According to DFT-r2SCAN, Ga6InP4Sb3 (space group Cm) has a V/N of 24.4 Å³ per atom.
At the DFT (LDA) level, Mg3Ni (space group Pm-3m) shows a V/N of 16.4 Å³ per atom.
According to DFT-HSE06, Ge4Ni2Pt (space group R-3m) ((0001) in-plane biaxial strain of -1.2%) has a V/N of 14.9 Å³ per atom.
According to r²SCAN+rVV10, TaTe6Zr2 (space group C2/m) has a V/N of 29.7 Å³ per atom.
At the DFT-HSE06 level, MoPb2Ti3 (space group Cmmm) shows a V/N of 18.3 Å³ per atom.
At the DFT-r2SCAN level, CGe3Sn2 (space group P3m1) shows a V/N of 22.4 Å³ per atom.
At the rVV10 level, H6Pb2Zn (space group P21/c) shows a V/N of 15.2 Å³ per atom.
At the DFT-PBEsol level, Cu12Ga3Ge (space group Fmm2) ((100) in-plane biaxial strain of +0.5%) shows a V/N of 12.2 Å³ per atom.
At the MACE-MPA-0 (machine-learned potential) level, CdGeK2 (space group Cmcm) (at 3 GPa) shows a V/N of 29.7 Å³ per atom.
At the N12 level, Ag3Cl8Cu (space group R-3m) shows a V/N of 21.1 Å³ per atom.
According to DFT-r2SCAN, CoNiSi (space group Pnma) (at 10 GPa) has a V/N of 10.1 Å³ per atom.
According to CHGNet 0.3.0 (machine-learned potential), Co2IrNi3Ga2 (space group P-4m2) (+0.75% biaxial strain in the (001) plane) (remark: doubtful: it relaxed to a cell whose proportions differ from the given one's by over 8%) has a V/N of 12.0 Å³ per atom.
At the DFT-r2SCAN level, Cl6HgMnNa2 (space group R3) (alternating spin-up and spin-down (10-11) planes) shows a V/N of 23.9 Å³ per atom.
According to DFT-HSE06, Li4S6SiSn (space group P1) (+4.5% uniaxial deformation along [100]) has a V/N of 21.2 Å³ per atom.
At the DFT-r2SCAN level, Pd4AuIn (space group C2/m) (-0.8% biaxial strain in the (001) plane) shows a V/N of 16.0 Å³ per atom.
According to MACE-MPA-0 (machine-learned potential), AlMg2O6Ta (space group R3) has a V/N of 10.4 Å³ per atom.
According to DFT-HSE06, CoZr5 (space group Cmmm) has a V/N of 20.8 Å³ per atom.
According to DFT-PBEsol, Mo2NbTa3 (space group I4/mmm) ((001) in-plane biaxial strain of -0.5%) has a V/N of 16.6 Å³ per atom.
At the rVV10 level, Fe3Si (space group Fm-3m) shows a V/N of 11.1 Å³ per atom. As measured, it has a volume of 11.24 Å³/atom (diffraction).
At the DFT-PBEsol level, Mn2IrAl2B2 (space group Cmmm) shows a V/N of 10.2 Å³ per atom.
At the PET-OMat-S (machine-learned potential) level, HfNi2Ru6Sc3 (space group R3m) shows a V/N of 15.7 Å³ per atom.
At the PET-OMAD-S (machine-learned potential) level, Hf2Mn2Si4VZr (space group Cm) shows a V/N of 15.0 Å³ per atom.
According to r²SCAN+rVV10, Cu2Al3 (space group I4/mmm) has a V/N of 13.7 Å³ per atom.
At the r²SCAN+D3(BJ)-ATM level, C6H14N4O4Te2 (space group P-1) shows a V/N of 11.8 Å³ per atom.
According to DFT-r2SCAN, Ca3W2N6 (space group I4/mmm) has a V/N of 13.6 Å³ per atom.
At the PET-OMAD-S (machine-learned potential) level, AuCl3Mg (space group R-3) shows a V/N of 24.1 Å³ per atom.
At the MACE-MPA-0 (machine-learned potential) level, B2PbS4 (space group I422) shows a V/N of 19.6 Å³ per atom.
According to DFT-r2SCAN, LaCuPb (space group P63mc) (-0.75% biaxial strain in the (10-10) plane) has a V/N of 25.2 Å³ per atom.
At the MACE-MPA-0 (machine-learned potential) level, CK2N2 (space group C2/m) shows a V/N of 18.1 Å³ per atom.
According to r²SCAN+D3(BJ), C7H4Cl2O (space group P21) ((001) in-plane biaxial strain of -1.5%) has a V/N of 12.1 Å³ per atom. Experiment gives unstrained C7H4Cl2O (P21) a volume of 12.56 Å³/atom (120 K, diffraction).
According to DFT-PBEsol, Al4Co5Fe (space group P4/mmm) (at 10 GPa) has a V/N of 10.7 Å³ per atom.
At the DFT-HSE06 level, LaAlTiO5 (space group C2/c) (-3% biaxial strain in the (001) plane) shows a V/N of 12.0 Å³ per atom.